{"formula": "Al5As3Ga2P4", "sg": "R3m, no. 160", "case": "neutral vacant Al site (Va_{Al}) (site 1 of 5), 42 atoms per supercell", "xc": "r²SCAN", "remark": "doubtful: the moment doesn't fit the electron count, so bands are partly filled on this k-mesh", "calculated largest energy gap near the Fermi level [eV]": 0.970, "calculated E_gap (HOMO-LUMO) [eV]": 0.000}
{"formula": "(001) Cr4S8Sn surface", "sg": "F-43m, no. 216", "case": "10.0 Å thick", "xc": "LDA", "density of states within about 0.2 eV of the Fermi energy [states/eV per atom]": 0.323, "spin polarisation in the vicinity of the Fermi level [%]": 71.97, "largest local magnetic moment (spin contribution) [μ_B]": 2.861}
{"formula": "VPd3", "sg": "Pm-3m", "xc": "r²SCAN", "cell length a [Å]": 3.880, "calculated density [g/cm³]": 10.53, "average nearest-neighbor distance [Å]": 2.744, "mean nearest-neighbour (NN) distance of palladium for a coordination number of 12 [Å]": 2.744}
{"formula": "(100) α-O5V2 surface", "sg": "Pmmn, no. 59", "case": "5.3 Å thick", "xc": "LDA", "calculated band gap [eV]": 2.5, "expt.": "bulk O5V2 (orthorhombic layered (Pmmn)): optical gap = 2.38 eV (optical reflectance)"}
{"formula": "As2Fe2NbZr", "sg": "Pmn2_1, no. 31", "xc": "PET-OMat-S (machine-learned potential)", "bulk modulus B0 [GPa]": 186}
{"formula": "Sr3Ga4", "sg": "Immm", "xc": "r²SCAN", "density of states within about 0.2 eV of the Fermi energy [states/eV per atom]": 0.608}
{"formula": "B2FeMnSc", "sg": "I-4m2, no. 119", "xc": "MACE-MPA-0 (machine-learned potential)", "E_f [eV atom⁻¹]": -0.5}
{"formula": "6H-BaO3Ru", "case": "substitutional F impurity at the O site (F_{O}) (site 1 of 2), sublattice concentration 1/18", "xc": "optB88-vdW", "density of states within about 0.4 eV of the Fermi energy [states/eV per atom]": 0.657}
{"formula": "Mg3La3PdAu2", "sg": "P-62m", "case": "(10-10) surface, 20.1 Å film", "xc": "PBEsol", "work function [eV]": 3.0}
{"formula": "CrLa2O6Zn", "sg": "R-3, no. 148", "xc": "HLE16", "net magnetic moment μ [μB/atom]": 0.2}
{"formula": "Te2Y", "case": "(100) slab, approximately 11 Å thick", "xc": "HSEsol", "work function [eV]": 5.5}
{"formula": "As2Ge2Sr", "case": "neutral vacant Sr site (Va_{Sr}) in a sheet, 35 atoms per supercell", "xc": "LDA", "remark": "doubtful", "work function [eV]": 4.9}
{"formula": "Mg2O8Si3", "sg": "C2/m, no. 12", "xc": "r2SCAN-L", "directional harmonic mean hole mass ⟨1/mh*⟩⁻¹ [m0]": 3.142}
{"formula": "(001) Bi2NaO6Ru surface", "sg": "P2_1/c, no. 14", "case": "12.0 Å thick", "xc": "HISS", "remark": "not the ground state", "net magnetic moment μ [μB/atom]": 0.3}
{"formula": "BaIr", "sg": "P63/mmc", "case": "(11-20) surface, 10.5 Å film", "xc": "r2SCAN+SOC", "work function [eV]": 2.4}
{"formula": "In2N4ScY", "sg": "I4/mmm, no. 139", "case": "neutral vacant Y site (Va_{Y}), 32 atoms per supercell", "xc": "HSE06", "calculated E_gap (HOMO-LUMO) [eV]": 0.000, "net spin magnetic moment per cell [μ_B]": 3, "largest local magnetic moment (spin contribution) [μ_B]": 0.316}
{"formula": "AuIr2Zn3", "sg": "P4/mmm, no. 123", "case": "substitutional Mg impurity at the Zn site (Mg_{Zn}) (next to 4 Au, 4 Ir and 6 Zn), sublattice concentration 1/12", "xc": "HSE06", "energy of substitution [eV]": -0.5}
{"formula": "alpha-Cl3NY2", "case": "substitutional O impurity at the Cl site (O_{Cl}) (3-fold site), sublattice concentration 1/12", "xc": "r2SCAN+D3(BJ)-ATM", "calculated largest energy gap near the Fermi level [eV]": 2.792, "calculated E_gap (HOMO-LUMO) [eV]": 0.777}
{"formula": "HfRhScZn", "sg": "F-43m, no. 216", "case": "substitutional Ag impurity at the Rh site (Ag_{Rh}), sublattice concentration 1/8", "xc": "r²SCAN", "cell length a [Å]": 6.567, "mean distance between the dopant and its 8 nearest neighbours [Å]": 2.903, "relative change in volume per atom [%]": 0.990}
{"formula": "MnS2", "sg": "P-3m1, no. 164", "case": "atomically thin sheet, 3 layers thick", "xc": "rVV10", "average nearest-neighbor distance [Å]": 2.354, "thickness excluding van der Waals radii [Å]": 13.76, "average interlayer distance d [Å]": 5.550}
{"formula": "(110) Cu2HfIn surface", "sg": "Fm-3m, no. 225", "case": "6.7 Å thick", "xc": "BEEF-vdW", "density of states within about 0.2 eV of the Fermi energy [states/eV per atom]": 0.683}
{"formula": "RuRh5Al6", "sg": "Immm", "case": "(001) surface, 6.3 Å film", "xc": "HSE06", "remark": "doubtful", "density of states within about 0.2 eV of the Fermi energy [states/eV per atom]": 0.240}
{"formula": "Mo2O11TaV", "sg": "R3m, no. 160", "case": "atomically thin sheet, 2 layers thick", "xc": "vdW-DF-C09", "cleavage energy [J m-2]": 0.7}
{"formula": "HfInPd2", "case": "(110) slab, thickness of about 10 Å, with substitution of the outermost In by Mg", "xc": "PBEsol", "average nearest-neighbor distance [Å]": 2.699, "thickness excluding van der Waals radii [Å]": 7.093, "nearest-neighbor distance between a substituted site and the rest of the film [Å]": 2.828}